Computed values

When PdY (space group Cmcm, No. 63) (lattice fixed to that of YNi) is calculated with r²SCAN+rVV10, the calculated band gap E<sub>g</sub> is 0.00 eV.

We ran WC on Ca<sub>2</sub>SrF<sub>6</sub> (space group P-31m, No. 162) (+1.6% biaxial strain in (0001), no Poisson relaxation) and found that its calculated band gap E<sub>g</sub> is 6.70 eV.

We ran HSE on ScBi<sub>2</sub>O<sub>4</sub>F (space group C2/m, No. 12) (lattice fixed to that of Bi<sub>2</sub>TlO<sub>4</sub>F) and found that its calculated band gap E<sub>g</sub> is 3.51 eV.

In experiments on unstrained Bi4O7 (P-1), the band gap is 1.89 eV (optical gap quoted from earlier work). We ran HSE on Bi<sub>4</sub>O<sub>7</sub> (space group P-1, No. 2) (+2% biaxial strain in (001), no Poisson relaxation) and found that its calculated band gap E<sub>g</sub> is 2.20 eV.